CuUCl6 (C2/m)
functional: HSE06
calculated band-gap energy: 1.60 eV

MgZrRuSn (F-43m)
functional: r²SCAN
calculated band-gap energy: 1.06 eV

CmVO3 (Pnma)
functional: HSE06
calculated band-gap energy: 2.19 eV

SrH2BrF8 (P-1)
functional: HSE06
calculated band-gap energy: 2.21 eV

TiNbO4 (C2/m)
functional: HSE06
calculated band-gap energy: 1.48 eV

Cr5RhIr6 (Immm)
functional: r²SCAN
calculated band-gap energy: 0.00 eV

C9H10CuN6O (P-1)
functional: HSE06
calculated band-gap energy: 2.83 eV

RbScSnCl6 (P312)
functional: HSE06
calculated band-gap energy: 4.20 eV

C6H8N10O10 (P-1)
functional: r²SCAN+rVV10
calculated band-gap energy: 2.56 eV

C10H6AgNO2 (P-1)
functional: r²SCAN+rVV10
calculated band-gap energy: 1.85 eV

Li2(SH)(SeH) (Pm)
functional: r²SCAN
calculated band-gap energy: 3.50 eV

La3Rh8Pt (R-3m)
functional: r²SCAN
calculated band-gap energy: 0.00 eV

CaCuSeF (P4/nmm)
functional: r²SCAN
calculated band-gap energy: 1.82 eV

C14H19NO2 (P21)
functional: HSE06
calculated band-gap energy: 4.34 eV

botallackite (Cu2(OH)3Cl)
functional: HSE06
calculated band-gap energy: 3.54 eV

CsK2CoH6 (R-3)
functional: HSE06
calculated band-gap energy: 4.27 eV

CrSnSbO6 (P-31c)
functional: r²SCAN+U
calculated band-gap energy: 1.70 eV

Ba6PSe2Br3 (C2/m)
functional: HSE06
calculated band-gap energy: 0.00 eV

HoOCl (P4/nmm)
functional: HSE06
remark: 4f levels left out
calculated band-gap energy: 6.58 eV

NaVF6 (C2/m)
functional: HSE06
calculated band-gap energy: 5.11 eV

Rb3Sc2HfTe6 (C2/m)
functional: r²SCAN+rVV10
calculated band-gap energy: 0.00 eV

Cu2Ga2Te3S (C2)
functional: HSE06
calculated band-gap energy: 1.48 eV

La2AuAl3 (P63/mmc)
functional: r²SCAN
calculated band-gap energy: 0.00 eV

MgB4 (Pnma)
functional: GW (G0W0@r²SCAN)
calculated band-gap energy: 0.79 eV

CsRbBeBr4 (P21/m)
functional: HSE06
calculated band-gap energy: 5.86 eV

Ba2NBr (R-3m)
functional: HSE06
calculated band-gap energy: 1.91 eV

Sr2AgCuO4 (P4/mmm)
functional: HSE06
calculated band-gap energy: 0.00 eV

LaCuGa (Pnma)
functional: r²SCAN
calculated band-gap energy: 0.00 eV

Ca5Cu2Ir2O12 (P1)
functional: HSE06
calculated band-gap energy: 1.59 eV

Rb3CaPb2Cl9 (P-3m1)
functional: HSE06
calculated band-gap energy: 4.22 eV

Cu2In2Se3S (C2)
functional: HSE06
calculated band-gap energy: 0.88 eV
experiment: CuInSe1.5S0.5 (alloy, I-42d): band gap 1.1 eV (film, 295 K, optical transmission)

Cs4Mo5O15(P2O7) (C2221)
functional: HSE06
calculated band-gap energy: 4.79 eV